Compound; Symmetry; System; Theory; Volume [Å³ per atom]; observed
bismuth rhodium iodide BiRhI₆; C2; -0.75% [100] uniaxial strain; r2SCAN+D3(BJ); 38.7; -
niobium tungsten vanadium carbide Nb₂WVC₄; Cm; -; PBEsol; 10.5; -
Nb2W2CN; I-4m2; -; PBEsol; 12.6; -
barium strontium tin sulfide Ba₃Sr₂SnS₆; C2; -; MACE-MPA-0 (machine-learned potential); 30.7; -
scandium titanium oxide Sc₂Ti₄O₁₁; C2/m; -; MACE-MPA-0 (machine-learned potential); 12.2; -
As2 Bi4 Se3 Te1; Cm; -; PBEsol; 27.7; -
Al1 Cd1 In3 O8 Zn1; R3m; -; SevenNet-l3i5 (machine-learned potential); 13.1; -
intermetallic Ca₂LaCu; P4mm; -; PET-OMat-S (machine-learned potential); 32.2; -
Al3 Ge1 La1; I4mm; -; r2SCAN; 20.7; -
intermetallic Mg₂Pd; I4/mmm; -; PET-OMat-S (machine-learned potential); 18.1; -
chalcopyrite zinc germanium arsenide; I4̄2d; (110)-plane biaxial strain: +1.2%; LDA; 22.1; unstrained ZnGeAs2 (I-42d): volume = 22.40 Å³/atom (diffraction)
intermetallic MgVPb; P4/nmm; P = 4 GPa; LDA; 18.2; -
A15 Nb3Sn; Pm-3n; +2% uniaxial strain along [111]; MACE-MPA-0 (machine-learned potential); 19.2; unstrained Nb3Sn (Pm-3n): volume = 18.42 Å³/atom (diffraction)
Hg4 Mg2 S3 Se3; P2/m; -; SevenNet-0 (machine-learned potential); 22.7; -
Cu4 K4 S3 Se1; Imm2; -; HSE06; 22.7; -
Nb5Ag; Cmmm; -; r2SCAN+rVV10; 17.7; -